the barium cerium copper sulfide BaCeCuS3 in Cmcm, #63 was studied in r2SCAN+rVV10, where its calculated band gap E_g equals 0.22 eV. Measurements on BaCeCuS3 (orthorhombic Eu2CuS3 type, Pnma) find a band gap of 1.8 eV (powder, 300 K, UV-vis absorption).